Hf₄Se₈SnTe₂ (P3m1) / rev-vdW-DF2 / electronic density of states near the Fermi level (within about 0.4 eV) 0.167 states/eV per atom
C₁₃H₁₁Br₂N₂Sb (Cm) / HSE06 / theoretical Eg (direct) 3.005 eV
Be₄MgSSe₄ (R3m) / PBEsol / theoretical band-gap energy 1.83 eV
AgGaTe2 (P-4m2) / mBJ / 50th-percentile optical transition energy 4.178 eV
B5AlN4P2 (R3), -1% biaxial strain in the (0001) plane / r2SCAN / harmonic mean of the directional hole effective masses 0.746 m₀ / elastic strain energy 4.057 meV/atom / half-trace of the in-plane stress tensor (compression negative) -7.029 GPa
LaPt₂Zn₃ (P6/mmm) / PBEsol / calculated density 11.33 g cm⁻³ / mean nearest-neighbour (NN) spacing 2.703 Å / cell length a 5.395 Å / lattice parameter c 4.217 Å / average La-site bond length (18 nearest neighbors) 3.321 Å
AlHf₂Zn (Pmmm) / PBEsol (remark: without LO-TO splitting) / highest phonon wavenumber at q = 0 (without LO–TO splitting) 294 1/cm
AlBi₂Ga (P6₃mc) / r2SCAN+D3(BJ) / calculated density 7.157 g cm⁻³ / mean nearest-neighbour (NN) spacing 2.748 Å / cell length a 4.355 Å / lattice parameter c 14.54 Å / first-shell ⟨d⟩ at the Bi site 2.750 Å
F₆GeMn (P-1) / HSEsol (remark: doubtful) / harmonic mean of the directional hole effective masses 3.011 m₀
Br₃HSi (P6₃), at 2 GPa / rVV10 (remark: without LO-TO splitting) / highest phonon wavenumber at q = 0 (without LO–TO splitting) 2271 1/cm
GaNiRu₂Y₄ (R-3m) / SevenNet-0 (machine-learned potential) / GH 25.75 GPa / Hill Young's modulus EH 70.35 GPa / elastic stiffness coefficient c11 118.8 GPa / elastic stiffness coefficient c12 73.43 GPa / elastic stiffness coefficient c13 68.84 GPa / elastic stiffness coefficient c33 128.3 GPa
In₂Pt₄Sb₂Ti₃Zr (C2) / PET-OMat-S (machine-learned potential) / GH 57.12 GPa / Hill Young's modulus EH 150.1 GPa / isotropic Poisson ratio (VRH) 0.314 / polycrystalline longitudinal sound velocity 4.588 km/s / speed of sound (shear waves, polycrystal) 2.390 km/s / θD from elastic constants 290.5 K
Cs2HfClBr5 (I4mm) / HSE06 (remark: doubtful: it includes the strain energy of another functional's geometry) / heat of formation -1.95 eV per atom
AgCaScTe₃ (Cmcm) / PBEsol / lowest ω_opt(Γ) (< 0 if imaginary) 37.50 1/cm
CrCsTe₂ (R3m) / HSE06 / magnetic moment 0.75 μB per atom
TaZr2Ru4Ge2Si2 (Immm) / HSE06 / electronic density of states near the Fermi level (within about 0.4 eV) 0.337 states/eV per atom
Al₅InN₆ (P3m1), -3% (0001) biaxial strain, out-of-plane dimension fixed / r2SCAN / effective mass of electrons 0.52 m₀
Mg3Hg3S4Te2 (P3m1) / MACE-MPA-0 (machine-learned potential) / bulk elastic modulus 43 GPa
Fr3HI2 (P-3m1) / PET-MAD-S 1.6+D3(BJ) (machine-learned potential) / lowest ω_opt(Γ) (< 0 if imaginary) -137.0 1/cm
SnU (P6₃/mmc) / optB86b-vdW / magnetic moment 1.38 μB per atom
Ga₃NiY₄ (Imm2) / HSE06 / theoretical band-gap energy 0.00 eV
Li₃O₄P (I-42m) / r2SCAN-L / effective mass of electrons 0.62 m₀
Ca3Mn2O7 (I4/mmm) / PBEsol (remark: not the ground state) / heat of formation -2.47 eV per atom
MnP-type PdSi (Pnma), uniaxial strain ε = +0.75% along [010] / PBEsol / electronic density of states near the Fermi level (within about 0.2 eV) 0.233 states/eV per atom / elastic strain energy 0.231 meV/atom / uniaxial stress (tension positive) 0.696 GPa
Al₂Lu (P6/mmm) / WC / electronic density of states near the Fermi level (within about 0.2 eV) 0.372 states/eV per atom / average band velocity magnitude at EF 6.275 10⁵ m/s
Br₂HfI₄In₂ (C2/m), (100)-plane biaxial strain: -3% / HSE06 / theoretical Eg (direct) 2.855 eV / harmonic mean of the directional hole effective masses 0.703 m₀ / elastic strain energy 4.683 meV/atom / half-trace of the in-plane stress tensor (compression negative) -0.661 GPa
HfSe₄Sn (P-42c) / HSE06 / theoretical Eg (direct) 1.264 eV
FeMnNi₅Pt (Amm2), +3% [100] uniaxial strain, lateral dimensions fixed / PBEsol+DMFT / largest screened d-shell local moment in the paramagnetic phase 3.602 μ_B / max. instantaneous d moment 3.753 μ_B
Hf₅O₂Zr (C2) / optB88-vdW / theoretical band-gap energy 0.00 eV
tolbachite (Cl₂Cu) / LDA / cell volume per atom 19.5 Å³ per atom; vs expt.: volume = 21.92 Å³/atom (diffraction)
As₄BaCaCu₈ (C2/m) / r2SCAN / cell volume per atom 17.5 Å³ per atom
Zn5In2S8 (I-4m2), +0.8% uniaxial strain along [110] / r2SCAN / theoretical band-gap energy 2.02 eV; vs expt.: unstrained Zn5In2S8 (hexagonal): band gap = 2.84 eV